double perovskite TiNiLa2O6 by r²SCAN+U -> maximum atomic magnetic moment μ_max 1.64 μB, spontaneous magnetization 0.00 T, E(lowest non-FM order) − E(FM) -72 meV per magnetic atom; vs lab value: ordered moment 2.05 μB (for Ni, 1.5 K, neutron powder diffraction)